CsCl-type LiAu (space group Pm-3m) by PBE (remark: without LO-TO splitting) → ω_max(Γ) 323 1/cm
tetragonal MnFePtPd (space group P4mm), on the lattice of MnFePtNi by PBEsol → magnetic moment 0.0 μ_B/atom
tetragonal Rb2FCl (space group P4/mmm) by PET-MAD-S 1.6 (machine-learned potential) → VRH shear modulus G 12.28 GPa, polycrystalline Young's modulus (Hill) 30.67 GPa, stiffness matrix element C11 35.95 GPa, stiffness matrix element C12 18.87 GPa, stiffness matrix element C13 6.14 GPa, stiffness matrix element C33 48.84 GPa
Pb4SSe3 (space group Pm), at 6 GPa by rev-vdW-DF2 → a-axis lattice constant 4.085 Å, unit cell dimension b 4.344 Å, c lattice constant 11.26 Å, D_calc 9.121 g/cm³, mean nearest-neighbor separation 2.775 Å
1T-SnSe2 (space group P-3m1), +2% biaxial strain in the (0001) plane by LDA+SOC → V/N 25 Å³ per atom [observed: unstrained SnSe2 (P-3m1): volume 25.74 Å³/atom (diffraction)]
defect chalcopyrite CdGa2S4 (space group I-4) by PET-MAD-S 1.6 (machine-learned potential) → V/N 23 Å³ per atom [observed: volume 22.37 Å³/atom (diffraction)]
trigonal Cd4SSeTe2 (space group P3m1), -1.5% biaxial strain in the (0001) plane by r²SCAN → strain component in the direction normal to (0001) 1.304 %
KTiOSe (space group Pmm2), +1.5% biaxial strain in the (100) plane by PBE → calculated electronic band gap 0.0 eV